Within PET-MAD-S 1.6 (machine-learned potential), Ag2Al4CuIr [P3m1, #156] is found to have a bulk modulus K of 123 GPa.

Within GGA-PBEsol, Mn2Sb2Sr [P-3m1, #164] (remark: not the ground state) is found to have an a of 4.260 Å, a c-axis length of 7.897 Å, a density of 5.901 g cm⁻³, an average nearest-neighbor distance of 2.737 Å, a shortest bond length from Sr to its first coordination sphere of 3.277 Å and a first-shell Sr bond distance (max.) of 3.277 Å. Experimentally, Mn2Sb2Sr (P-3m1) has a = 4.58, c = 7.73 Å (single crystal, 120 K, single-crystal XRD).

Within HSEsol, ZrSi3CGe3 [Pmm2] is found to have a volume of 19 Å³/atom.

Within MACE-MPA-0 (machine-learned potential), N4RuTiW2 [Pmm2, #25] is found to have a heat of formation of -0.4 eV/atom.

La2PtSe [P4/mmm, #123] was studied in HSE, where its bulk modulus K equals 73 GPa.

nickel diselenide [P-3m1, #164] (ε_biax = +2.4% in the (0001) plane, all other strains zero) was studied in vdW-DF-cx, where its lowest zone-center optical phonon frequency (negative if imaginary) equals 116.3 cm-1.

Within r2SCAN+D3(BJ)-ATM, ScNbO4 [C2/m] is found to have a theoretical Eg of 3.7 eV. As measured, ScNbO4 (P2/c) has an optical gap of 4.8 eV (from a fit with excitons, not a Tauc plot, at room temperature, by diffuse reflectance, on a powder).

Within r²SCAN, CGeSi [Imm2, #44] (uniaxially strained by -3% along [100]) is found to have a first-shell C bond distance (max.) of 2.045 Å and a mean transverse strain ε_trans of 0.737 %.

SeTe2 [P63mc, #186] (at p = 1.5 GPa) was studied in r2SCAN+D3(BJ), where its volume equals 29 Å³/atom.

As2BiLa3 [P-3m1, #164] was studied in HSE (remark: without LO-TO splitting), where its highest phonon wavenumber at q = 0 (without LO–TO splitting) equals 175 cm-1.

hafnium ditelluride [P63mc, #186] (-2% biaxial strain parallel to (0001)) was studied in rVV10, where its lowest zone-center optical phonon frequency (negative if imaginary) equals 16.58 cm-1.

Within r²SCAN, C4MoSi2Ta [P3m1, #156] (at p = 4 GPa) is found to have a lowest zone-center optical phonon frequency (negative if imaginary) of 69.93 cm-1.

Within r²SCAN, Al3AsGa2P4 [Imm2, #44] (+2.4% biaxial strain parallel to (010)) is found to have a first-shell As bond distance (max.) of 2.473 Å and a lattice strain Δd/d0 of the (010) planes of -1.193 %.

InNTi2 [R-3m, #166] was studied in r2SCAN-L, where its density of electronic states g(E) within roughly 0.2 eV on either side of the Fermi level equals 0.619 states/eV per atom and its average Fermi velocity equals 2.485 10⁵ m/s.

Cu4Ti3 [I4/mmm, #139] (uniaxially strained by -0.5% along [001]) was studied in GGA-PBEsol, where its magnetization M equals 0.0 μB per atom.

Within GGA-PBEsol, Ga2Zr [Cmcm, #63] (remark: without LO-TO splitting) is found to have a highest phonon wavenumber at q = 0 (without LO–TO splitting) of 252 cm-1.